DFT results

When Ti2Si2O7 (space group No. 12) is calculated with hybrid HSE06, at 300 K with vibrations, the volume at 300 K with vibrations by HSE06 is 11.09 Å³ per atom.

When HgBeTe2 (space group No. 122) is calculated with first-order quasi-harmonic phonons in HSE06 (with r2SCAN's k-mesh correction), the volume at 300 K with vibrations by HSE06 is 28.23 Å³ per atom and the share of the positive part of the expansion at 300 K that modes with a negative Grüneisen parameter cancel, by HSE06 is 3 %.

When calcium ferrite-type CaAl2O4 (space group No. 62) is calculated with first-order quasi-harmonic phonons in HSE06 (with r2SCAN's k-mesh correction), the volume at 300 K with vibrations by HSE06 is 9.50 Å³ per atom and the share of the positive part of the expansion at 300 K that modes with a negative Grüneisen parameter cancel, by HSE06 is 0.00 %. When CaAl2O4 (P21/c) is measured, the volume is 12.76 Å³/atom (diffraction).

We ran first-order quasi-harmonic phonons in HSE06 (with r2SCAN's k-mesh correction) on Sc2NiGa8 (space group No. 123) and found that its volume at 300 K with vibrations by HSE06 is 16.74 Å³ per atom and its share of the positive part of the expansion at 300 K that modes with a negative Grüneisen parameter cancel, by HSE06 is 0.00 %.

When ZnTeO4 (space group No. 13) is calculated with first-order quasi-harmonic phonons in HSE06 (with r2SCAN's k-mesh correction), the volume at 300 K with vibrations by HSE06 is 11.38 Å³ per atom and the share of the positive part of the expansion at 300 K that modes with a negative Grüneisen parameter cancel, by HSE06 is 0.00 %.

We ran first-order quasi-harmonic phonons in HSE06 (with r2SCAN's k-mesh correction) on ScPdZn (space group No. 63) and found that its volume at 300 K with vibrations by HSE06 is 17.52 Å³ per atom and its share of the positive part of the expansion at 300 K that modes with a negative Grüneisen parameter cancel, by HSE06 is 1 %.

When LuOs2Si2 (space group I4/mmm) is calculated with first-order quasi-harmonic phonons in HSE06 (with r2SCAN's k-mesh correction), the volume at 300 K with vibrations by HSE06 is 16.40 Å³ per atom and the share of the positive part of the expansion at 300 K that modes with a negative Grüneisen parameter cancel, by HSE06 is 0.00 %.

When chalcopyrite silver aluminum selenide is calculated with first-order quasi-harmonic phonons in HSE06 (with r2SCAN's k-mesh correction), the volume at 300 K with vibrations by HSE06 is 25.01 Å³ per atom, the share of the positive part of the expansion at 300 K that modes with a negative Grüneisen parameter cancel, by HSE06 is 18 %, the thermal expansion along a at 300 K by HSE06 is 14.5 10⁻⁶/K, the thermal expansion along b at 300 K by HSE06 is 14.5 10⁻⁶/K, the thermal expansion along c at 300 K by HSE06 is -6.1 10⁻⁶/K and the lowest thermal expansion in any direction at 300 K by HSE06 is -6.1 10⁻⁶/K. As measured, AgAlSe2 (I-42d) has a volume of 23.83 Å³/atom (diffraction).

When SrSmAl3O7 (space group No. 35) is calculated with first-order quasi-harmonic phonons in HSE06 (with r2SCAN's k-mesh correction), the volume at 300 K with vibrations by HSE06 is 13.31 Å³ per atom and the share of the positive part of the expansion at 300 K that modes with a negative Grüneisen parameter cancel, by HSE06 is 0.00 %.

We ran first-order quasi-harmonic phonons in HSE06 (with r2SCAN's k-mesh correction) on CaLu2O4 (space group No. 62) and found that its volume at 300 K with vibrations by HSE06 is 13.46 Å³ per atom and its share of the positive part of the expansion at 300 K that modes with a negative Grüneisen parameter cancel, by HSE06 is 0.00 %. Experimentally, it has a volume of 13.29 Å³/atom (diffraction).

When Zr4InC2 (space group No. 63) is calculated with first-order quasi-harmonic phonons in HSE06 (with r2SCAN's k-mesh correction), the volume at 300 K with vibrations by HSE06 is 17.37 Å³ per atom and the share of the positive part of the expansion at 300 K that modes with a negative Grüneisen parameter cancel, by HSE06 is 0.00 %.

We ran first-order quasi-harmonic phonons in HSE06 (with r2SCAN's k-mesh correction) on CaHf15O31 (space group No. 1) and found that its volume at 300 K with vibrations by HSE06 is 12.03 Å³ per atom and its share of the positive part of the expansion at 300 K that modes with a negative Grüneisen parameter cancel, by HSE06 is 0.00 %.

We ran first-order quasi-harmonic phonons in HSE06 (with r2SCAN's k-mesh correction) on scheelite praseodymium orthovanadate and found that its volume at 300 K with vibrations by HSE06 is 13.20 Å³ per atom and its share of the positive part of the expansion at 300 K that modes with a negative Grüneisen parameter cancel, by HSE06 is 0.00 %.

When wurtzite-derived magnesium germanium nitride is calculated with first-order quasi-harmonic phonons in HSE06 (with r2SCAN's k-mesh correction), the volume at 300 K with vibrations by HSE06 is 11.81 Å³ per atom and the share of the positive part of the expansion at 300 K that modes with a negative Grüneisen parameter cancel, by HSE06 is 4 %.

We ran first-order quasi-harmonic phonons in HSE06 (with r2SCAN's k-mesh correction) on Nb3AsTe3 (space group P63/m) and found that its volume at 300 K with vibrations by HSE06 is 23.98 Å³ per atom and its share of the positive part of the expansion at 300 K that modes with a negative Grüneisen parameter cancel, by HSE06 is 0.00 %.

When calcium cyanamide (CaCN2) (space group No. 166) is calculated with first-order quasi-harmonic phonons in HSE06 (with r2SCAN's k-mesh correction), the volume at 300 K with vibrations by HSE06 is 14.81 Å³ per atom and the share of the positive part of the expansion at 300 K that modes with a negative Grüneisen parameter cancel, by HSE06 is 9 %. Experimentally, CaCN2 (R-3m) has a volume of 14.54 Å³/atom (diffraction).